Ba2GeRh (P-6m2, #187) by r²SCAN -> mean atomic volume 31.8 Å^3/atom
CNS2Sc (Pmmn, #59) by r²SCAN, of the electrons alone, at long wavelengths -> birefringence 0.240, refractive index (RI) 2.092
Bi7O18Ta3 (C2/m, #12) by r²SCAN -> mean atomic volume 14.6 Å^3/atom [observed: volume 14.47 Å³/atom (293 K, diffraction)]
Na4O4Si (P-1, #2) by r²SCAN (remark: without LO-TO splitting) -> highest Γ-point phonon frequency 940 1/cm
LiO2 (C2/m) by r²SCAN+rVV10 -> total (electronic + ionic) dielectric constant 6.3
In8LuP9S36 (I-4, #82) by r²SCAN+rVV10 -> calculated density 3.21 g/cm^3, energy relative to competing phases 25 meV per atom, atomisation energy per atom 3.66 eV per atom
Hg3Lu (Cmcm, #63) by r²SCAN -> mean atomic volume 22.6 Å^3/atom
CsSrAu2Sb2 (P-3m1) by r²SCAN+rVV10 -> mean atomic volume 32.3 Å^3/atom
Ba8BiRh (R-3, #148) by r²SCAN -> largest local moment 0.09 μ_B, magnetization 0.04 T, magnitude of the spin polarization at the Fermi level 25 %
double perovskite Ba2MgWO6 (Fm-3m), temperature: 600, bands: hse06, doping: 21 by Boltzmann transport at a constant relaxation time (r²SCAN's bands fitted to HSE06's, with spin-orbit coupling) -> Seebeck coefficient at 600 K and an electron concentration of 10²¹ cm⁻³ in the constant relaxation time approximation -151 uV/K, conductivity mass for n-type doping of 10²¹ cm⁻³ at 600 K 1.50 m_0, complexity factor N_v*K* for n-type doping of 10²¹ carriers/cm³ at 600 K 3.0, (S²σ)_max for electron doping (CRTA, τ = 10 fs, T = 600 K) 43.2 μW/(cm K²), maximum n-type power factor along the best axis at 600 K (τ = 10 fs) 43.2 μW/(cm K²), n-type power factor anisotropy at 600 K (best-axis peak over worst-axis value at the same doping) 1.0
zinc-blende ILi by r²SCAN+rVV10, for one domain at 0 K -> magnitude of the longitudinal piezoelectric coefficient d_33 along c 0.0 pC/N
Ac4Pt3 (I-43d, #220) by r²SCAN -> E_form -1.10 eV per atom
PoSe2 (P-3m1, #164) by r²SCAN+rVV10 -> calculated density 6.95 g/cm^3, energy relative to competing phases -83 meV per atom, atomisation energy per atom 2.75 eV per atom
CeGa2Ir (Cmcm, #63) by r²SCAN -> calculated density 10.44 g/cm^3, atomisation energy per atom 4.97 eV per atom, DOS at E_F 1.056 per eV per atom
Au2KSb2Sr (P-3m1, #164) by r²SCAN+rVV10 -> magnetization M 0.00 μB/atom
YCoB4 (Pbam) by a learned potential, Reuss's bound at 300 K, on a structure that the potential relaxed and DFT didn't -> Reuss-averaged bulk modulus B_R at 300 K (ML potential) 201.5 GPa
BGe3Nb2Zr3 (P63/mcm, #193) by r²SCAN, Reuss's bound at 300 K -> r2SCAN-calculated K_Reuss at 300 K 159.9 GPa
Cd2LaO6Sb (Pc, #7) by r²SCAN -> largest principal effective mass of holes 8.59 m_0, VB1–VB2 splitting at the VBM 0.10 eV, closest approach in energy of the next band to the lowest conduction band in the vicinity of the CBM 2.65 eV, minimum energy spacing between the highest and second-highest valence bands near the band edge 0.00 eV, abs(E_c↑ − E_c↓) 0.00 eV, energy separation between the VBM and the opposite-spin valence band edge 0.00 eV
BaO6Sb2 (P-31m, #162) by r²SCAN -> mean atomic volume 15.8 Å^3/atom [observed: volume 15.59 Å³/atom (294 K, diffraction)]
Ge4Mo3Sc2 (Pnma, #62) by r²SCAN, from the optical spectrum -> conduction-electron plasma energy 1.35 eV
Mo2S2TaTi2 (I4/mmm, #139) by r²SCAN -> mean interband contribution to Im ε between 800 and 2500 nm 22.5, mean absorption cross section per unit volume of a small sphere in water at wavelengths from 700 to 1350 nm 5.5 μm² per μm³, mean absorption cross section per unit volume of a small sphere in water at wavelengths from 400 to 700 nm 13.4 μm² per μm³
BeCN2 (Pc) by r²SCAN -> total (electronic + ionic) dielectric constant 6.3
CuHfNaSe3 (Cmcm, #63), gap: HSE06, wavelength: 589, thickness: 500 by r²SCAN with independent particles and HSE06's gap, at long wavelengths -> index of refraction n(λ → ∞) at the independent-particle level 2.91, static birefringence Δn (IPA) 0.461
OsTiW (I4mm, #107) by r²SCAN -> calculated electronic band gap 0.00 eV
CuRhRuZr (F-43m, #216), wavelength: 633, thickness: 10 by r²SCAN, for the best-conducting or the mean polarisation -> E_pl of the lowest plasmon mode (best-conducting or average polarization) 13.63 eV
ILa2Zn2 (R-3m, #166) by r²SCAN -> E_form -0.81 eV per atom
AgAuCs2S2 (C2/m, #12) by r²SCAN+rVV10 -> calculated density 5.49 g/cm^3, energy relative to competing phases -3 meV per atom, atomisation energy per atom 3.30 eV per atom
LiNaO4Ta2 (R3m, #160) by HSE -> calculated electronic band gap 2.51 eV
HgPt2Zn (P4/mmm, #123) by GGA-PBE -> calculated electronic band gap 0.00 eV
BeLi2S4Si (Pmn21, #31) by r²SCAN -> calculated minimum direct band gap 3.22 eV
cubic K2O3Sn2 by r²SCAN -> calculated electronic band gap 1.50 eV
OsTcZr2 (P4/mmm, #123) by r²SCAN -> mean atomic volume 17.5 Å^3/atom